Simulation summary

InNbHfC (space group P-6m2) was studied in DFT (r2SCAN), where its density equals 9.99 g/cm³, its energy above competing phases equals 7 meV/atom and its states at Fermi level equals 0.33 per eV per atom.
Within r2SCAN+rVV10, a (0001)-oriented Ge2Te3 surface (space group R-3m) is found to have a surface energy of 0.18 J/m2.
The (201) surface of Bi2Ga4O9 (space group Pbam) was studied in DFT (r2SCAN), where its surface energy equals 1.03 J/m2.
The (11-3) surface of CuS2Br6 (space group P-1) was studied in r2SCAN+rVV10, where its surface energy equals 0.24 J/m2.
Pd13Se2 (space group P-1) was studied in r2SCAN, from the optical spectrum, where its plasma energy of the free electrons equals 2.83 eV.
Within DFT-PBEsol, In2TiMg (space group P4/mmm) is found to have a volume of 19.6 Å³/atom.
Within r2SCAN+rVV10, zinc blende aluminum phosphide (space group F-43m) is found to have a lattice thermal conductivity in its best direction at 300 K by the Boltzmann equation in r2SCAN of 105.68 W/(m K).
a (0001)-oriented Th2RhBr2 surface (space group R-3m) was studied in r2SCAN+rVV10, where its surface energy equals 0.12 J/m2.
Within DFT (r2SCAN), Ta15K2O32 (space group P-1) is found to have a density of 8.73 g/cm³, an energy above competing phases of -5 meV/atom and a cohesive energy of 7.25 eV/atom.
HfY2S5 (space group Pnma) was studied in r2SCAN+rVV10, where its density equals 5.36 g/cm³, its energy above competing phases equals -13 meV/atom and its cohesive energy equals 6.05 eV/atom.
Cs2Se3 (space group Cmc21) was studied in r2SCAN+rVV10, where its volume equals 37.0 Å³/atom. Experimentally, it has a volume of 37.86 Å³/atom (diffraction).
The (110) surface of BaZn2O3 (space group Cmc21) was studied in DFT-PBEsol, where its surface energy equals 0.68 J/m2.
RuTc3 (space group Pm-3m) was studied in r2SCAN+DMFT at 600 K with a fixed double counting, paramagnetic, with an assumed rate for phonons (remark: with mostly assumed scattering), where its resistivity at 600 K by DMFT equals 9.00 μΩ cm and its Seebeck coefficient at 600 K by DMFT equals -3.8 μV/K.
Within DFT (r2SCAN), PdNaF3 (space group Pnma) is found to have a bulk modulus of 65 GPa.
In2AgSm (space group I4/mmm) was studied in anisotropic Eliashberg theory in r2SCAN, where its superconducting temperature by anisotropic Eliashberg theory in r2SCAN, with any correction for spin-orbit coupling equals 0.0 K.
The (100) surface of BaAg3Al5 (space group Cmcm) was studied in DFT (r2SCAN), where its work function equals 3.94 eV.
HgSb2 (space group P-3m1) was studied in DFT (r2SCAN), where its phonon-limited resistivity at 300 K along the best direction in r2SCAN equals 28.69 μΩ cm.
Within DFT (r2SCAN), Hf8Ni4N (space group Imma) is found to have a density of 12.73 g/cm³, an energy above competing phases of 32 meV/atom, a cohesive energy of 6.33 eV/atom and a states at Fermi level of 0.68 per eV per atom.
monoclinic lithium stannate was studied in DFT (r2SCAN), where its bulk modulus equals 99 GPa.
InZn3AgS5 (space group P1) was studied in hybrid DFT (HSE06), where its calculated least direct gap equals 2.41 eV.
Within DFT (r2SCAN), Sc4SiN3 (space group P63/mmc) is found to have a bulk modulus of 165 GPa.
Ba3Bi2TeO9 (space group P-3c1) was studied in r2SCAN+rVV10, where its volume equals 16.3 Å³/atom. Experiment gives it a volume of 16.41 Å³/atom (diffraction).
Within r2SCAN+U, VCrLiO4 (space group Imma) (remark: the magnetic order is undecided) is found to have a largest atomic moment of 2.40 μB, a magnetisation of 0.00 T and a lead of parallel spins over the best other order of -16 meV per magnetic atom.
gallium phosphide (GaP) was studied in hybrid DFT (HSE06), where its calculated least direct gap equals 2.78 eV. Experimentally, GaP (F-43m) has a smallest direct gap of 2.78 eV (E0 end point of the alloy series).